We ran HSE06 on π-SnSe [P2_13, cubic] and found that its calculated bandgap energy is 1.59 eV. In experiments on SnSe (cubic pi-SnS type, 64 atoms per cell, P213), the band gap is 1.28 eV (nanostructure, UV-vis-NIR absorption).

When the lithium calcium selenide Li2CaSe2 [P-3m1, trigonal] is calculated with DD-RSH-CAM with spin-orbit coupling, the calculated bandgap energy is 4.58 eV.

We ran HSE06 on Si31C33 [P-43m, cubic] and found that its calculated bandgap energy is 2.22 eV.

When the mercury cadmium zinc selenide Hg2CdZnSe4 [I-42m, tetragonal] is calculated with HSE06, the calculated bandgap energy is 0.78 eV.

When the lithium copper oxide LiCuO2 [C2/m, monoclinic] is calculated with HSE06, the calculated bandgap energy is 2.32 eV.

When Ti3VN3 [Cm] is calculated with PBEsol, the calculated bandgap energy is 0.00 eV.

We ran HSE06 on the lead ruthenium oxide Pb2Ru2O7 [Ima2, orthorhombic] and found that its calculated bandgap energy is 0.26 eV.

When PdS2Cl6 [P-1, triclinic] is calculated with rev-vdW-DF2, the calculated bandgap energy is 1.47 eV.